First-principles data

| formula | symmetry | case | experiment | theory | remark | volume [Å³ per atom] |
|---|---|---|---|---|---|---|
| N1 O1 Ta1 | C2/m, no. 12 | [100] axis strained uniaxially by +0.8% | unstrained N1 O1 Ta1 (C2/m): volume 13.51 Å³/atom (diffraction) | MACE-MPA-0 (machine-learned potential) | - | 13.9 |
| GeSiO4 | Cmmm | +1.5% biaxial strain in the (001) plane | - | PET-OMat-S+D3(BJ) (machine-learned potential) | - | 8.9 |
| MgSO4 | Cmcm | - | volume 11.03 Å³/atom (300 K, diffraction) | CHGNet 0.3.0 (machine-learned potential) | - | 11.4 |
| cobalt triantimonide | Im-3, no. 204 | [111] axis strained uniaxially by +1% | unstrained CoSb3 (Im-3): volume 23.05 Å³/atom (diffraction) | DFT-r2SCAN | - | 23.3 |
| ordered LiTa0.5Nb0.5O3 | R-3, no. 148 | - | - | PET-OMAD-S (machine-learned potential) | - | 10.6 |
| PbCdSSe | R3m | -1% uniaxial strain along [0001] | - | MACE-MPA-0 (machine-learned potential) | - | 25.1 |
| ordered Ge1.5Si1.5N4 | Imm2, no. 44 | - | - | DFT-PBE | - | 9.3 |
| Al1 Ga5 Sb6 | Cm, no. 8 | - | - | DFT-PBE | - | 30.1 |
| crednerite CuMnO2 | - | [010] axis strained uniaxially by +1.5% | unstrained CuMnO2 (C2/m): volume 11.38 Å³/atom (diffraction) | DFT-PBEsol | - | 11.3 |
| Ge2 Ni1 Pt1 | P21/m, no. 11 | - | - | DFT-PBEsol | - | 14.7 |
| wurtzite cadmium(II) telluride | - | wurtzite input cell | CdTe (F-43m): volume 34.01 Å³/atom (diffraction) | DFT-PBEsol | - | 34.3 |
| O6 Sn1 Sr2 Zr1 | Amm2, no. 38 | - | - | MACE-MPA-0 (machine-learned potential) | - | 14.3 |
| Cl2 F4 K2 W1 | P4/mmm, no. 123 | - | - | DFT-PBE | - | 22.1 |
| spinel V3O4 | - | - | - | MS2 | doubtful | 10.9 |
| Co1 Mn1 Ni1 Pd1 | Pmm2, no. 25 | (001)-plane biaxial strain: -1% | - | DFT (LDA) | - | 11.4 |
| Al3 As1 N1 P1 | P3m1, no. 156 | - | - | DFT-PBEsol | - | 17.6 |